1. rock-salt NiO: r2SCAN linear response magnon bandwidth from linear-response theory 183 meV, Curie-Weiss temperature from linear response -499 K, linear-response magnon speed 61.8 km s⁻¹; vs experiment: highest magnon energy 117 meV (roughly, at 78 K, by inelastic neutron scattering, on a crystal with four domains), Curie-Weiss temperature -1310 K
2. KCd3InO5 [P2/m]: r2SCAN atomic volume 14 Å^3/atom
3. MnVOF5 [P1]: r2SCAN+U ΔE_f -2.8 eV atom⁻¹
4. orthorhombic CsPdH [No. 63]: HSE06 theoretical minimum direct band gap 2.14 eV
5. orthorhombic BaAu2 [No. 62]: PBE atomic volume 30 Å^3/atom; vs experiment: BaAu2 (P6/mmm): volume 27.44 Å³/atom (diffraction)
6. cubic KSrTiOsO6 [No. 216]: r2SCAN mass density 6.40 g/cm3, cohesion energy 5.71 eV atom⁻¹
7. orthorhombic RbOH·H2O [No. 36]: HSE06 theoretical E_g 6.1 eV
8. monoclinic Sc2Ir3Si5 [No. 15]: r2SCAN mass density 8.57 g/cm3, energy above the convex hull of competing phases 21 meV/atom, cohesion energy 6.20 eV atom⁻¹, electronic DOS g(E_F) 0.27 per eV per atom
9. B2 LaTe: r2SCAN+rVV10 atomic volume 30 Å^3/atom; vs experiment: LaTe (Fm-3m): volume 32.91 Å³/atom (diffraction)
10. Cs2AgAuO2 [C2/m]: r2SCAN ΔE_f -0.9 eV atom⁻¹
11. tetragonal Hg3F5 [No. 139]: r2SCAN theoretical minimum direct band gap 1.83 eV
12. tetragonal KCuF4 [No. 127]: r2SCAN ΔE_f -2.2 eV atom⁻¹
13. tetragonal Hf6CoIn [No. 123]: r2SCAN mass density 12.57 g/cm3, energy above the convex hull of competing phases 42 meV/atom, cohesion energy 5.82 eV atom⁻¹, electronic DOS g(E_F) 0.83 per eV per atom
14. tetragonal BaCdBiSb [No. 139]: r2SCAN mass density 7.19 g/cm3, energy above the convex hull of competing phases -2 meV/atom, cohesion energy 2.72 eV atom⁻¹, electronic DOS g(E_F) 0.14 per eV per atom
15. orthorhombic Na2LiPO4 [No. 36]: DD-r2SCANH theoretical E_g 8.7 eV
16. tetragonal K2FeF4 [No. 139]: r2SCAN+U+rVV10 theoretical minimum direct band gap 2.98 eV
17. rhombohedral Li8AlAs [No. 166]: PBE atomic volume 16 Å^3/atom
18. rutile TiO2 [No. 136]: r2SCAN+rVV10 atomic volume 10 Å^3/atom; vs experiment: volume 10.38 Å³/atom (diffraction)
19. trigonal NiTc2O8 [No. 147]: r2SCAN mass density 3.75 g/cm3, energy above the convex hull of competing phases -110 meV/atom, cohesion energy 5.08 eV atom⁻¹
20. rhombohedral Cs2Ag3ZrF12 [No. 166]: r2SCAN atomic volume 19 Å^3/atom
21. CsO3 [P21/c]: r2SCAN theoretical E_g 1.6 eV
22. cubic BaPo [No. 216]: HSEsol atomic volume 61 Å^3/atom
23. cubic SeI3Cl [No. 217]: r2SCAN+D4 magnetization M 0.0 Bohr magnetons per atom
24. LiMgP [P63mc]: r2SCAN magnetization M 0.0 Bohr magnetons per atom
25. orthorhombic Li4CoN2 [No. 25]: r2SCAN ΔE_f -0.2 eV atom⁻¹
26. SiO2 [Imm2]: PBE magnetization M 0.0 Bohr magnetons per atom
27. orthorhombic TiCuAl [No. 63]: r2SCAN mass density 5.31 g/cm3, energy above the convex hull of competing phases -31 meV/atom, cohesion energy 4.46 eV atom⁻¹, electronic DOS g(E_F) 0.45 per eV per atom
28. trigonal In2Al5P7 [No. 143]: r2SCAN atomic volume 22 Å^3/atom
29. tetragonal LiCa2FeN2 [No. 132]: HSE06 theoretical minimum direct band gap 1.43 eV, mass density 3.02 g/cm3
30. CsCl-type RbI [No. 221]: HSE06 atomic volume 45 Å^3/atom; vs experiment: RbI (Fm-3m): volume 49.47 Å³/atom (diffraction)
31. trigonal Li2SnN2 [No. 164]: the RPA on formation and cohesion (on PBEsol's orbitals) (remark: from white Sn) formation energy in the random phase approximation -0.35 eV atom⁻¹
32. orthorhombic Li4CuZnO4 [No. 25]: r2SCAN atomic volume 9 Å^3/atom